Simulation summary

| Compound | Symmetry | Case | Functional | Calculated minimum direct energy gap [eV] | experimental value |
|---|---|---|---|---|---|
| As₂In₅P₃ | No. 160 | - | PBEsol+D3 | 0.179 | As2In5P3 (alloy, F-43m): band gap = 0.93 eV (film, 4 K, photoluminescence) |
| WMoS2Se2 | P-6m2 | at 2 GPa | optB88-vdW | 0.540 | WMoS2Se2 (alloy, P63/mmc): optical gap = 1.74 eV (nanostructure, UV-Vis absorbance) |
| Al2AsSb | P3m1 | -2% biaxial strain in the (0001) plane | PW91 | 0.450 | - |
| AlBiIn₄P₄ | No. 8 | - | PBE0 | 0.575 | - |
| Lu₂NbO₈Ta | No. 3 | - | DFT-PBEsol | 3.672 | - |
| AlN₃Sc₂ | No. 164 | under 3 GPa | HSE03 | 2.857 | - |
| GeSb₂Se₄ | - | 2D slab, -0.75% in-plane biaxial strain | HSE06@PBE | 0.799 | - |
| HfO₄Zr | No. 88 | +2.4% uniaxial deformation along [001] | WC | 4.324 | - |
| Cd₄SeTe₃ | No. 215 | (111) biaxial strain, ε = -3% | PBE+D3(BJ) | 0.538 | - |
| Br₂Cd | - | 2D slab, in the unit cell of CdCl₂ | HSE06@PBE | 4.337 | - |
| InO₃P | No. 155 | - | HSEsol | 1.883 | - |
| I₃PbTl | No. 63 | +1.5% shear, axes [001] and [100] | DFT-PBE | 2.163 | unstrained I3PbTl (Cmcm): band gap = 2.25 eV (single crystal) |
| In6AlAs7 | Cm | +0.8% uniaxial strain along [100] | DFT-r2SCAN | 0.338 | - |
| InLiO₂ | No. 129 | (001) biaxial strain, ε = +1.5% | GW (G₀W₀@PBEsol) | 2.697 | - |
| CaCO3 | Pnma | -2% uniaxial strain along [001] | PBE+D4 | 4.749 | - |
| GaInP₂ | No. 156 | - | DFT-HSE06 | 1.298 | Ga0.5In0.5P (alloy, F-43m): band gap = 1.9 eV (298 K, direct, disordered, lattice-matched to GaAs, spectroscopic ellipsometry) |
| LiNaO₂ | No. 194 | - | rSCAN | 2.755 | - |
| Al₃GaO₆ | No. 148 | - | DFT-PBEsol | 4.541 | Al3GaO6 (alloy, R-3c): band gap = 7.88 eV (film, XPS energy-loss onset) |
| Mo₄SSe₅Te₂ | No. 6 | - | DFT-HSE06 | 1.484 | - |
| GeSi₃ | No. 115 | (100) biaxial strain, ε = -3% | DFT-r2SCAN | 0.200 | - |
| Ag₂BaSe₂ | No. 164 | - | GW (G₀W₀@PBE) | 1.230 | - |
| cubic Br₃CsGe | - | - | rev-vdW-DF2 | 0.713 | - |
| CsLaS₂ | No. 166 | +4.5% shear, axes [0001] and [1-100] | HSE06@PBE | 3.620 | - |
| BiNa₂O₆V | No. 146 | - | DFT-HSE06 | 2.287 | - |
| MgSe₂Zn | No. 156 | (0001) biaxial strain, ε = +0.8% | PBE0@PBE | 3.333 | - |
| t-HfO₂ | - | (001) biaxial strain, ε∥ = +2%, ε⊥ = 0 | GW (G₀W₀@PBE) | 5.930 | unstrained HfO2 (phase not stated): smallest direct gap = 5.9 eV |
| CdSO4 | Cmcm | - | HSE06@PBE | 5.556 | - |
| PbSb₂Te₄ | - | 2D slab | HSEsol | 1.252 | - |
| CdZnSSe | P3m1 | -2.25% biaxial strain in the (0001) plane, other dimensions held | PBE0 | 2.522 | Cd0.5Zn0.5S0.5Se0.5 (wurtzite, P63mc): band gap = 2.45 eV (film, 300 K, optical transmission) |
| AlNbO₄ | No. 65 | (001) biaxial strain, ε = +2% | GW (G₀W₀@PBEsol) | 2.905 | - |
| HfSnSiGeO8 | Imm2 | - | HSE06@PBE | 3.800 | - |
| orthorhombic BaCl2 | Pnma | - | DFT-HSE06 | 6.350 | - |